Calculated properties

[r²SCAN] LiMnF3 [R3c]: theoretical energy band gap = 3.79 eV
[r2SCAN+U] MgCoMnO4 [Imma]: calculated density = 4.60 g cm⁻³, formation energy ΔE_cp relative to the most competing phases = 37 meV per atom
[r²SCAN] stishovite (SiO2) [P42/mnm]: volume = 7.8 Å3/atom [experiment: volume 7.77 Å³/atom (300 K, diffraction)]
[r²SCAN] Lu6MnGe2 [P-62m]: maximum local moment m_max = 3.41 μB, μ_0M = 0.01 T, spin polarization ratio at the Fermi energy (absolute value) = 65 %, energy by which FM order is favored over the best competing order = 11 meV per magnetic atom
[r2SCAN+rVV10] LaY3I6 [Cm]: formation energy from the elements = -1.33 eV/atom
[HSE] K2NiF4-type Ca2SiO4 [I4/mmm]: theoretical minimum direct band gap = 6.94 eV
[HSE] Li2ZnB2O5 [P1]: volume = 10.2 Å3/atom
[GGA-PBE] Y2Ti2O5S2 [I4/mmm]: K_0 = 132 GPa
[r2SCAN+U] FeO [P-1]: magnetic moment per atom = 0.00 μB/atom
[r²SCAN] CsAgFeF6 [C2/c]: largest altermagnetic band splitting = 0.20 eV, average altermagnetic (AM) splitting of opposite-spin bands = 0.040 eV, energy of the lowest non-altermagnetic order relative to the lowest altermagnetic order = 45.8 meV per magnetic atom
[r²SCAN] Gd3InN [Pm-3m]: formation energy from the elements = -1.08 eV/atom
[r²SCAN] U2ReC2 [I4/mmm], spin-unpolarized: volume = 14.9 Å3/atom